Calculated properties

compound  symmetry  system  functional  remark  result  experiment
Sc₆Si₂Te₃Se  P1̄  neutral scandium on the silicon site, 36-atom cell  DFT (PBEsol)  -  average DOS within approximately ±0.4 eV of the Fermi level 0.534 states/eV per atom  -
Al₅GaP₅As  P3m1  germanium dopant on an aluminum site (site 4 of 5), 1 in 20  DFT (r2SCAN)  doubtful: the moment doesn't fit the electron count, so bands are partly filled on this k-mesh  total spin moment per cell 0.775 μB; largest on-site spin moment 0.100 μB  -
orthorhombic SiAs₂  Pbam  -  r²SCAN+D3(BJ)  -  a-axis lattice constant 10.13 Å; unit-cell edge length b 14.95 Å; lattice parameter c 3.651 Å  a = 10.37, b = 14.53, c = 3.64 Å (on the paper's own axes)
K₂SCl₄Br₂  I4/m  -  DFT (PBEsol)  -  electron band mass 0.46 mₑ  -
BeZn₃Te₄ (beryllium zinc telluride)  I4̄2m  (100) face, 14.9 Å film  DFT (r2SCAN)  -  specific surface energy 0.9 J/m2  -
V₂WFe intermetallic  Fm3̄m  -  r²SCAN+rVV10  -  average volume per atom 13 Å³ per atom  -
CoCuAl3  R3m  -  DFT (PBEsol)  -  average DOS within approximately ±0.4 eV of the Fermi level 0.715 states/eV per atom; spin polarization around the Fermi energy -29.17 %; largest on-site spin moment 0.896 μB  -
Sn₂GeSi₁₁  P1  indium dopant on a tin site (next to 2 Si and 2 Sn), 1 in 4  hybrid DFT (HSE06)  -  average DOS within approximately ±0.4 eV of the Fermi level 0.034 states/eV per atom  -
MoP2  Cmc21  -  DFT (r2SCAN)  -  average DOS within approximately ±0.4 eV of the Fermi level 0.166 states/eV per atom  -
HfTi₄N₄ (hafnium titanium nitride)  I4/m  (001) face, 6.3 Å film  DFT (PBEsol)  -  E_vac − E_F 2.7 eV  -
AlInNi₂Pd₂Ti₂  P4̄m2  silver dopant on a palladium site, 1 in 8  MACE-MPA-0 (machine-learned potential)  -  substitution energy 1.4 eV  -
NiCoY₂B₂N₂  P4̄m2  -  PBEsol+DMFT  -  highest long-lived on-site d-electron moment in the paramagnetic (PM) phase 0.123 μB; largest instantaneous d-electron local moment 1.425 μB  -